Calculated properties

- OSc2Zr2 in Fd-3m: r²SCAN+rVV10 bulk modulus 97 GPa
- FeLiO4Pt in Imma: r2SCAN bulk modulus 121 GPa
- AsCoK in P4/nmm: r2SCAN bulk modulus 13 GPa
- Be15O16Zn in P3m1: r2SCAN bulk modulus 217 GPa
- AsSeZn2 in P-4m2: r2SCAN bulk modulus 63 GPa
- V3B8 in Fmmm: r2SCAN bulk modulus 260 GPa
- N11Si6Y3 in P4bm: r2SCAN bulk modulus 153 GPa
- monoclinic lanthanum monosilicate: r2SCAN bulk modulus 101 GPa
- LiBe4 in I4/m: r2SCAN bulk modulus 82 GPa
- HfZr2O3 in P-62m: r2SCAN bulk modulus 212 GPa
- Cd2Mg6S7Se in P-4m2: r2SCAN bulk modulus 59 GPa
- O4TiV in Pc: r²SCAN+U bulk modulus 210 GPa
- Hf2O13S3 in R-3c: r2SCAN bulk modulus 77 GPa
- AsLu2Te in R-3m: r²SCAN+rVV10 bulk modulus 80 GPa
- F7OP in P21: r²SCAN+rVV10 bulk modulus 11 GPa
- Cu2NiTiO4 in P2/m: r²SCAN+U bulk modulus 160 GPa
- VOF3 (vanadium trifluoride oxide) in R-3: r2SCAN bulk modulus 9 GPa
- Be8CoNi4 in P2/m: r2SCAN bulk modulus 178 GPa
- C4PaTh3 in Fmm2: r2SCAN bulk modulus 141 GPa
- beta-antimony sesquioxide: r²SCAN+rVV10 bulk modulus 33 GPa [expt.: bulk modulus 27 GPa (powder, high-pressure X-ray diffraction)]
- Al2As4MgSi in P-42m: r2SCAN bulk modulus 71 GPa
- Ag2CdTiTe4 in I-42m: r2SCAN bulk modulus 44 GPa
- Cu4YZn in P-6m2: r2SCAN bulk modulus 116 GPa
- CoHoSi in Pnma: r2SCAN bulk modulus 102 GPa